Calculated properties

| formula | symmetry | system | method | remark | result | observed |
|---|---|---|---|---|---|---|
| Cs3SF | Pm-3m | - | WC | - | lowest optical phonon at the zone centre (negative if imaginary) -37.25 cm⁻¹ | - |
| ZrCd2Sb | I-4m2 | - | DFT (PBEsol) | - | bulk modulus 91 GPa | - |
| C6H4S4 | P21/c | - | HSE06+D3(BJ) | - | calculated smallest direct gap 2.223 eV | - |
| TaMo6Cr | C2/m | C2/m order | DFT (PBEsol) | - | energy of formation 0.0 eV/atom | - |
| B2Al4As5P | P3m1 | - | WC | - | energy of formation -0.1 eV/atom | - |
| m-zirconia | - | uniaxial strain ∥ [001]: -4.5% | DFT (PBEsol) | - | volume 11 Å³/atom | unstrained ZrO2 (P21/c): volume 11.72 Å³/atom (diffraction) |
| Y6Cu4AgAu | I4/mmm | - | HSEsol | - | calculated band gap 0.0 eV | - |
| Fe3Co3Ni4 | P3m1 | - | HSE12s | - | net moment 2.0 μB/atom | Fe3Co3Ni4 (alloy, Fm-3m): saturation moment per atom 1.459 μB (saturation magnetisation from 60-300 K extrapolated to 0 K) |
| SiGe3N4O2 | P1 | biaxial ε∥ = +4.5%, (001) plane | evGW@r²SCAN | - | calculated smallest direct gap 5.476 eV | - |
| C22H24Te4 | P-1 | - | r²SCAN+rVV10 | - | energy of formation 0.0 eV/atom | - |
| Zr3VS3Se5 | P3m1 | - | HSE06+D3(BJ) | doubtful: the average over energy may be far from the value at the Fermi level itself, and can even change the other way | density of states within about 0.4 eV of the Fermi level 0.139 states/eV per atom | - |
| Sc2Y2GaN5 | R-3m | - | evGW0@r²SCAN | - | calculated smallest direct gap 1.848 eV | - |
| CaBiTe2Br | C2/m | - | TASK | - | calculated smallest direct gap 2.357 eV | - |
| TiV5C4 | P4/m | - | AM05 | doubtful: it includes the strain energy of another functional's geometry | energy of formation -0.4 eV/atom | - |
| In3Ga2P4As | I-4m2 | at 3 GPa | hybrid DFT (HSE06) | - | lattice constant a 4.012 Å; lattice constant c 28.65 Å; density 4.917 g/cm³; mean distance to the nearest neighbour 2.435 Å; shortest distance from As to its first shell of neighbours 2.562 Å; longest distance from As to its first shell of neighbours 2.562 Å | - |
| Ba2Ag2ZnO2S2 | I4/mmm | - | hybrid DFT (HSE06) | - | density 6.333 g/cm³; mean distance to the nearest neighbour 2.493 Å; lattice constant a 4.174 Å; lattice constant c 19.62 Å; mean distance from the S site to its 4 nearest neighbours 2.678 Å | - |
| Na3CrH6 | C2/m | - | HSEsol | - | largest spin moment on one atom 2.975 μB | - |
| paramontroseite VO2 | Pnma | -2.4% biaxial strain in the (010) plane | DFT (r2SCAN) | - | volume 10 Å³/atom | unstrained VO2 (Pnma): volume 11.21 Å³/atom (diffraction) |
| IrRhZnAl | F-43m | - | PBEsol+DMFT | - | calculated band gap 0.0 eV | - |
| KHgPS4 | I-4 | - | hybrid DFT (HSE06) | - | mean electron mass 0.71 m_e | - |
| La4Ge2SSe | P2/m | - | hybrid DFT (HSE06) | - | density of states within about 0.4 eV of the Fermi level 0.307 states/eV per atom | - |
| GeMg4O5 | I4/mmm | at 15 GPa | DFT (r2SCAN) | doubtful | reflectance at 589 nm 13.52 %; extinction coefficient at 589 nm 0.520 | - |
| Zr3PdNiCuAl3 | P-6 | (11-20) biaxial strain, ε∥ = +1.5%, ε⊥ = 0 | EAM (force field) | doubtful: it relaxed to a cell whose proportions differ from the given one's by over 8% | energy relative to the unstrained cell 5.805 meV/atom; mean in-plane stress, positive in tension 3.426 GPa | - |
| Ge5Si4C | Imm2 | - | hybrid DFT (HSE06) | doubtful: it includes the strain energy of another functional's geometry | energy of formation 0.2 eV/atom | - |
| MoCu3Co2 | P-6m2 | - | LAK | - | net moment 0.6 μB/atom | - |
| LuNiGa5 | P4/mmm | biaxial ε∥ = +1.5%, (001) plane | r²SCAN+SOC | - | volume 17 Å³/atom | - |
| Li2SiO3 | Cmc21 | +2.4% uniaxial strain along [010] | PET-MAD-S 1.6+D3(BJ) (machine-learned potential) | - | energy relative to the unstrained cell 2.124 meV/atom; uniaxial stress, positive in tension 2.960 GPa | - |
| CS2 | Pbcn | - | HSE06+D3 | - | calculated band gap 4.1 eV | - |
| Li2HfBr6 | P-31m | - | LDA+SOC | - | calculated band gap 2.7 eV | - |
| copper(I) phosphate (Cu3PO4) | P-3m1 | - | rev-vdW-DF2 | - | volume 11 Å³/atom | - |
| OsGe | P213 | - | DFT (PBEsol) | - | volume 15 Å³/atom | - |
| NiRuF6 | P312 | uniaxial strain ∥ [1-100]: -1% | AM05 | - | density of states within about 0.2 eV of the Fermi level 0.589 states/eV per atom; spin polarisation near the Fermi level -99.60 %; largest spin moment on one atom 1.639 μB | - |